formula  space group  case  theory  remark  result  observed
La<sub>4</sub>Rh<sub>3</sub>Au  Pmm2, no. 25  -  DFT-r2SCAN  -  calculated E<sub>g</sub> 0.00 eV  -
Y<sub>6</sub>O  R-3, no. 148  -  DFT-r2SCAN  the magnetic order is undecided  net magnetic moment μ 0.54 Bohr magnetons per atom  -
Er3Rh2In3  P-62m  (20-21) surface  DFT-r2SCAN  -  specific surface energy 1.17 J/m^2  -
Cu2V2O7  Fdd2  -  DFT-r2SCAN  -  ρ<sub>calc</sub> 4.03 g/cm³; signed distance to the hull of all other phases (positive above) 8 meV per atom; energy of cohesion 5.25 eV per atom  density 3.969 g/cm³ (α, single crystal, measured density)
YMg16Al12  I-43m  -  DFT-r2SCAN  -  compression modulus 56 GPa  -
LuBiO<sub>2</sub>  R-3m, no. 166  B<sub>i</sub>  DFT-r2SCAN  -  E<sub>bind</sub> (single B interstitial) -1.89 eV; volume occupied by a single inserted B atom 30.5 Å^3; Δμ<sub>tot</sub> of the cell upon incorporation of a single B atom 0.00 Bohr magnetons  -
Mg<sub>3</sub>TaPt<sub>12</sub>  P4/mmm, no. 123  -  DFT-r2SCAN  -  net magnetic moment μ 0.00 Bohr magnetons per atom  -
Be2AsN3  Cmc21  -  DFT-HSE06  -  formation energy from the elements -0.61 eV per atom  -
PtICl  R-3m, no. 166  -  DFT-HSE06  -  calculated E<sub>g</sub> 2.06 eV  -
(11-1)-oriented KAg<sub>2</sub>Te<sub>2</sub> surface  P2<sub>1</sub>/m, no. 11  -  r²SCAN+rVV10  -  vacuum work function 4.75 eV  -
Rb<sub>2</sub>Sn<sub>2</sub>Te<sub>3</sub>  P2<sub>1</sub>/c, no. 14  -  r²SCANh  -  calculated E<sub>g</sub> 1.84 eV  -
Na<sub>3</sub>TlBr<sub>6</sub>  P2<sub>1</sub>/c, no. 14  -  r²SCAN+rVV10  -  depth of the in-gap state of the self-trapped hole 1.91 eV; self-trapping energy E<sub>ST</sub> of a hole 0.802 eV  -
LiGe<sub>3</sub>AsTe<sub>5</sub>  Cm, no. 8  -  G0W0@r²SCAN  -  calculated fundamental band gap from G₀W₀ 0.44 eV  -
CaRh<sub>2</sub>Sn  Fm-3m, no. 225  -  DFT-r2SCAN  -  compression modulus 131 GPa  -
InO  I4/mmm  (101) surface  DFT-r2SCAN  -  valence band maximum below the vacuum level 5.29 eV  -
HfCoSi  Pnma, no. 62  -  DFT-r2SCAN  -  formation energy E<sub>f</sub> of the most favorable swap defect between two different elements 2.56 eV  -
(111)-oriented Ba<sub>3</sub>CuGa<sub>2</sub> surface  C2/c, no. 15  -  DFT-PBEsol  -  specific surface energy 0.56 J/m^2  -
lakargiite (CaZrO<sub>3</sub>)  -  -  DFT-r2SCAN  -  compression modulus 163 GPa  bulk modulus 154 GPa (high-pressure diffraction)
Fe3Ge  Fm-3m  -  DFT-r2SCAN  -  net magnetic moment μ 1.79 Bohr magnetons per atom  saturation moment per atom 1.323 μB (saturation magnetisation)
CuBe<sub>2</sub>GaTe<sub>4</sub>  I-42m, no. 121  -  DFT-HSE06  -  calculated E<sub>g</sub> 1.62 eV  -
Cu<sub>8</sub>MnAl<sub>15</sub>O<sub>32</sub>  C2/m, no. 12  -  r²SCAN+U  -  shear elastic modulus 91 GPa; Young's modulus 238 GPa  -
NdNiAl4  Cmcm  -  DFT-r2SCAN  4f moments left out  net magnetic moment μ 0.00 Bohr magnetons per atom  -
Rb<sub>2</sub>AgTaS<sub>4</sub>  Fddd, no. 70  -  DFT-r2SCAN  -  net magnetic moment μ 0.00 Bohr magnetons per atom  -
Gd<sub>5</sub>Pd<sub>2</sub>Sb  I4/mcm, no. 140  V<sub>Pd</sub><sup>0</sup>, in the palladium-rich limit  DFT-r2SCAN  -  E<sub>form</sub> 2.38 eV  -
3R-MoS2  R3m  -  HSE06+D3  -  net magnetic moment μ 0.00 Bohr magnetons per atom  -
LiIn<sub>5</sub>S<sub>8</sub>  P-42m, no. 111  -  DFT-HSE06  -  calculated direct band gap 2.42 eV; calculated fundamental gap including spin–orbit effects 2.36 eV  -
Ag<sub>2</sub>Zn(CO<sub>3</sub>)<sub>2</sub>  R-3, no. 148  Mg<sub>Zn</sub>  r²SCAN, against HSE06's band edges  -  donor ionization energy 2.47 eV; depth of the defect's deepest level from the nearer band edge 0.66 eV  -
(101)-oriented PrCoSbH surface  P4/nmm, no. 129  -  DFT-r2SCAN  -  specific surface energy 1.03 J/m^2  -
trigonal SmAgZnP2  #156  -  DFT-HSE06  -  formation energy from the elements -0.82 eV per atom  -
CdCN<sub>2</sub>  R-3m, no. 166  -  r²SCAN+rVV10  no self-trapped carrier was found  self-trapping energy E<sub>ST</sub> of a hole 0.00 eV  -
A15 Nb<sub>3</sub>Ge  Pm-3n, no. 223  -  DFT-r2SCAN  -  compression modulus 184 GPa  -
Zr<sub>6</sub>As<sub>2</sub>O  C2/m, no. 12  -  DFT-PBEsol  -  shear elastic modulus 69 GPa; Young's modulus 178 GPa  -